Simulation summary

| Crystal | Symmetry | Case | Theory | Remark | Result | lab value |
|---|---|---|---|---|---|---|
| ScHfFeGe2 | C2/m | - | MACE-MPA-0 (machine-learned potential) | - | lowest zone-center optical phonon frequency (negative if imaginary) 62.95 cm^-1 | - |
| rock salt ScSb | - | - | HSE06 | - | volume per atom 25.2 A^3/atom | volume 25.14 Å³/atom (diffraction) |
| orthorhombic GeS | Pnma | +3.6% shear strain between [100] and [010] | PBEsol0 | - | theoretical band-gap energy 2.33 eV | unstrained GeS (Pnma): band gap 1.7 eV (approximate value) |
| intermetallic MgZrPdAg | F4̄3m, #216 | fixed MgZrPdZn cell | vdW-DF-cx | - | DOS near EF (about ±0.2 eV) 0.759 states/eV per atom; average electron speed at the Fermi level 4.027 10⁵ m/s | - |
| F | R-3m | - | HSE06+D3 | doubtful: two programs disagree under rVV10 | theoretical smallest valence-to-conduction band gap at the same k-point 6.112 eV; harmonic average of the effective mass of holes over crystal directions 5.402 m_0 | - |
| intermetallic WRh₃ | P6₃/mmc, #194 | - | HSE06 | - | theoretical band-gap energy 0.00 eV | - |
| AgCuMgSiS4 | I-4 | - | r2SCAN | - | formation enthalpy -0.81 eV/atom | - |
| Cs2PdHgBr6 | I4/mmm | -1% uniaxial strain along [100] | PBEsol | - | volume per atom 32.7 A^3/atom | - |
| cesium potassium sulfide CsKS | Pnma, #62 | - | DD-PBE0 | - | theoretical band-gap energy 4.23 eV | - |
| calcium magnesium lithium phosphide Ca₃Mg₂Li₂P₄ | P3̄m1, #164 | - | evGW0@r2SCAN | - | lowest photon energy hν with α ≥ 10 μm⁻¹ 3.814 eV; reflectance R at λ = 589 nm 20.53 %; index of refraction at 589 nm 2.657; imaginary part of the refractive index at 589 nm 0.000; index of refraction at 193 nm 2.264; imaginary part of the refractive index at 193 nm 2.038 | - |
| SrCaIrGaO₆ | Cm, #8 | [001] axis strained uniaxially by -2% | PBEsol | - | magnetic moment per atom 0.17 μ_B/atom | - |
| intermetallic ErZrCo₂ | Fm3̄m, #225 | biaxial ε∥ = +1.5%, (110) plane | PBEsol | - | volumetric mass density 9.500 g cm⁻³; average nearest-neighbor distance 2.744 angstrom; shortest Co–neighbor distance in the first coordination shell 2.741 angstrom; distance from cobalt to the furthest atom in its first coordination sphere 2.810 angstrom; lattice strain perpendicular to the (110) planes -1.461 % | - |